compound & space group & system & method & remark & volume [Å^3/atom] & lab value \\
\hline
Sn2Cd2S3Se & Pmm2 & - & WC & - & 29.4 & - \\
Cu3AuSn6 & R-3m & - & r2SCAN+rVV10 & - & 21.2 & - \\
rhombohedral Co5Pt2Pd & R3m, #160 & no spin & PBEsol & - & 12.0 & - \\
BaHgGe & P63/mmc & - & PBEsol & - & 29.3 & - \\
orthorhombic KInTe & Cmcm, #63 & - & PBEsol & - & 35.9 & - \\
trigonal BaTiO3 & P3m1, #156 & - & PBEsol & - & 13.5 & BaTiO3 (R3m): volume = 12.84 Å³/atom (diffraction) \\
trigonal FePbTeO6 & P-31m, #162 & - & r²SCAN & - & 15.0 & - \\
orthorhombic CO2 & Pnma, #62 & - & PBEsol+D3(BJ) & - & 14.2 & CO2 (Pa-3): volume = 14.82 Å³/atom (150 K, diffraction) \\
orthorhombic CO & Pnma, #62 & at 0.5 GPa & r2SCAN+D3(BJ) & - & 18.0 & - \\
hexagonal Zr3CN2 & P63/mmc, #194 & - & r²SCAN & - & 12.4 & - \\
rhombohedral Mo5Al2C2N & R-3m, #166 & at 10 GPa & r²SCAN & - & 12.1 & - \\
Hf5WZn2 & I4/mmm & - & HISS & - & 19.5 & - \\
PbSi7C2 & Cm & - & PBEsol & - & 17.3 & - \\
Ti5C2N3 & Immm & -3% biaxial strain in the (001) plane & r²SCAN & - & 9.3 & - \\
monoclinic BaSbO3 & C2/m, #12 & - & MACE-MPA-0 (machine-learned potential) & - & 16.0 & - \\
monoclinic Ge4Sn4S2Te5Se & P2/m, #10 & +3% biaxial strain in the (001) plane & r²SCAN & doubtful & 27.7 & - \\